Simulation summary

At the r2SCAN+rVV10 level, As2Cl3F3 (space group P-1, No. 2) shows a heat of formation of -1.6 eV atom⁻¹.
According to PBE, pyrite-type RhS2 has a heat of formation of -0.4 eV atom⁻¹.
At the r2SCAN level, Fe3LaNa2O9 (space group P-3m1, No. 164) shows a magnetic moment per atom of 0.7 Bohr magnetons per atom.
At the r2SCAN level, InCuFe6H2 (space group Fm-3m, No. 225) shows a calculated E_gap of 0.0 eV.
According to r2SCAN+rVV10, HfAg2Te3 (space group C2/m, No. 12) has a calculated E_gap of 0.7 eV.
At the r2SCAN level, TiCrNaO4 (space group P21/m, No. 11) shows a volume of 12 Å3/atom.
According to r2SCAN+rVV10, NiMnI2 (space group R3m) has a D_calc of 5.49 g/cm3, an energy relative to the most stable decomposition products of 311 meV atom⁻¹ and an energy of cohesion of 3.12 eV atom⁻¹.
According to r2SCAN, Ni9Ti2Hf (space group Cmcm, No. 63) has a heat of formation of -0.5 eV atom⁻¹.
At the PBE level, NdLi3Sb2 (space group P-3m1, No. 164) shows a heat of formation of -0.9 eV atom⁻¹.
According to LDA against the same structure, Al2Tc (space group I4/mmm, No. 139) (compare: structure) has a LDA energy relative to the lower-energy structure reported for its trial of 65 meV atom⁻¹.
At the r2SCAN level, Ga2Eu (space group Immm, No. 71) shows a heat of formation of -0.6 eV atom⁻¹.
According to r2SCAN, Re2Lu5O12 (space group C2/m, No. 12) has a calculated E_gap of 0.2 eV.
At the r2SCAN+D4 level, S4I (space group P21) shows a magnetic moment per atom of 0.0 Bohr magnetons per atom.
At the r2SCAN+rVV10 with independent particles and HSE06's gap, where absorption reaches 1 per μm level, SnY2Tl2S5 (space group R3m, No. 160) (gap: HSE06, wavelength: 589, thickness: 500) (remark: by direct transitions alone, 0.71 eV above the indirect gap) shows a photon energy at α = 1 × 10⁴ cm⁻¹ of 1.42 eV.
According to PBE, Ge2TeS (space group Pmc21, No. 26) has a magnetic moment per atom of 0.0 Bohr magnetons per atom.
At the HSE06 level, ScMgCuS3 (space group R3m, No. 160) shows a calculated smallest valence-to-conduction band separation at the same k-point of 1.78 eV and a D_calc of 3.45 g/cm3.
At the r2SCAN level, Fe3Co2O6 (space group C2/m, No. 12) shows a volume of 10 Å3/atom.
At the r2SCAN+rVV10 level, Mn4OSe3 (space group P-4m2, No. 115) shows a volume of 20 Å3/atom.
At the HSE06 level, PdRb2BrF3 (space group Amm2, No. 38) shows a calculated smallest valence-to-conduction band separation at the same k-point of 2.99 eV.
When MnCN2 (R-3m) is measured, the band gap is 3.4 eV (powder, 295 K, N K-edge X-ray emission and absorption). At the HSE06 level, MnCN2 (space group Pnma, No. 62) shows a calculated E_gap of 4.0 eV.
According to r2SCAN, ThCo2Be2 (space group I4/mmm) has a D_calc of 8.90 g/cm3, an energy relative to the most stable decomposition products of 54 meV atom⁻¹, an energy of cohesion of 4.74 eV atom⁻¹ and a DOS at EF of 0.34 per eV per atom.
According to HSE06, Bi4Ca2O7I2 (space group Cmm2, No. 35) has a calculated E_gap of 2.0 eV.
According to r2SCAN+rVV10, NaCaBi (space group P-62m) has a magnetic moment per atom of 0.0 Bohr magnetons per atom.
According to r2SCAN, TlK (space group R32, No. 155) has a volume of 44 Å3/atom.